HfSSe, sheet by HSE06+SOC (remark: doubtful) => CBM depth below vacuum 4.74 eV
ZrNi3 in Pm-3m, no. 221, on the lattice of TiNi3 by AM05 => total magnetic moment per atom 0.00 μB per atom
Sc4GaAlAs6 in P3m1, no. 156 by PBE => electron effective mass 0.13 m₀
Co3Al5 in Pm, no. 6, -1% biaxial strain in the (001) plane by PBEsol => average volume per atom 12.4 Å³ per atom
TiMoRu3Co3 in Pm, no. 6 by LDA => density of electronic states g(E) within roughly 0.2 eV on either side of the Fermi level 1.209 states/eV per atom
Hf3NiSi4 in Pm by PBE => density of electronic states g(E) within roughly 0.2 eV on either side of the Fermi level 0.491 states/eV per atom
NiAs-type AlP in P63/mmc by r²SCAN => average volume per atom 16.0 Å³ per atom
ScTaFe2 in Fm-3m, no. 225 by PBEsol => longitudinal wave speed cL in a polycrystal 5.607 km s⁻¹, transverse sound velocity vt of the polycrystalline aggregate 2.981 km s⁻¹, θD^el 412.7 K
NbTi3Si2Ge2 in Pmmm, no. 47 by PBE => formation energy per atom -0.44 eV atom⁻¹
BiSbSe2Te, atomically thin sheet by PW91 => ionization potential (IP) 5.64 eV
PbCdSSe in P3m1, -1% uniaxial strain along [11-20] by r²SCAN => mean lateral strain ε_lat 0.331 %
RuNi in R-3m, no. 166, -1.6% biaxial strain in the (0001) plane by LDA (remark: doubtful) => mean biaxial stress (tension positive) -11.70 GPa
WTaTe4 in P-3m1 by r²SCAN => density of electronic states g(E) within roughly 0.4 eV on either side of the Fermi level 0.396 states/eV per atom
hcp La in P63/mmc, no. 194, +2.4% uniaxial strain along [11-20] by LDA => density of electronic states g(E) within roughly 0.2 eV on either side of the Fermi level 1.700 states/eV per atom, mean carrier speed at the Fermi energy 3.892 10⁵ m/s, uniaxial stress σ (positive in tension) 0.839 GPa
Sr2HfSnO6 in C2/m, no. 12, at 12 GPa by HSE06@PBE => calculated band-gap energy 6.67 eV
TiO2 in P6222 by r²SCAN => electron effective mass 1.21 m₀; vs observed: TiO2 (anatase, I41/amd): electron mass 1 m_e (approximate)
Ca6CP2Te in P4/mmm, no. 123 by MACE-MPA-0 (machine-learned potential) => average volume per atom 30.1 Å³ per atom
BiAs3Se2Te4 in Imm2 by PW91 => calculated band-gap energy 0.00 eV
CdHgTe2 in Pmn21, no. 31 by PBEsol => lattice parameter a 4.595 Å, b-axis lattice constant 7.950 Å, unit cell dimension c 7.546 Å, theoretical density 6.846 g/cm3, average nearest-neighbor distance 2.815 Å
MgCoO3 in Pm-3m, no. 221 by PET-OMat-S (machine-learned potential) => average volume per atom 10.0 Å³ per atom
LiOH in P4/nmm, no. 129, +1.5% uniaxial strain along [100] by MACE-MPA-0+D3(BJ) (machine-learned potential) => E_strained − E_unstrained 0.302 meV per atom, uniaxial stress σ (positive in tension) 0.752 GPa
NiAs-type CrSb, spins alternating (0001) planes by r²SCAN => average volume per atom 20.9 Å³ per atom; vs observed: CrSb (P63/mmc): volume 19.88 Å³/atom (diffraction)
BiInSeTe2, atomically thin sheet by revPBE => hole conductivity effective mass (directional harmonic mean) 0.259 m₀
Mg3ZnO4 in C2/m, no. 12, +6.75% shear strain between [100] and [010] by PBE => electron effective mass 0.31 m₀
KLaTi2O6 in Fm-3m, no. 225 by HSEsol => calculated band-gap energy 3.20 eV
Hf2TiSe6 in P-3m1, +1.6% biaxial strain in the (11-20) plane by LDA => calculated band-gap energy 0.00 eV
CuTaO3 in Cmcm by HSE06 => calculated minimum direct band gap 3.053 eV; vs observed: CuTaO3 (R-3c): band gap 2.23 eV (powder, diffuse reflectance)
Ge2As2Te5 in P-3m1, no. 164, at 0.5 GPa by rev-vdW-DF2 (remark: doubtful: the gap is so narrow that the bands may be inverted) => hole conductivity effective mass (directional harmonic mean) 0.052 m₀
Ti2NbS2Se4 in P3m1, no. 156, on the lattice of Ti2VS2Se4 by LAK => density of electronic states g(E) within roughly 0.2 eV on either side of the Fermi level 0.341 states/eV per atom
Sn2Ge5Si in Pm, no. 6, +4.5% uniaxial strain along [100], other dimensions held by PBEsol => average nearest-neighbor distance 2.526 Å, shortest Ge–neighbor distance in the first coordination shell 2.474 Å, maximum first-shell Ge–neighbour separation r_max 2.681 Å
Sn2GeSi in Pmm2, +0.5% biaxial strain in the (001) plane by PBE => density of electronic states g(E) within roughly 0.2 eV on either side of the Fermi level 0.051 states/eV per atom
AgPb4O4Cl in P4/n, no. 85, -0.75% biaxial strain in the (001) plane by rev-vdW-DF2 => average volume per atom 21.2 Å³ per atom; vs observed: unstrained AgPb4O4Cl (P4/n): volume 21.02 Å³/atom (diffraction)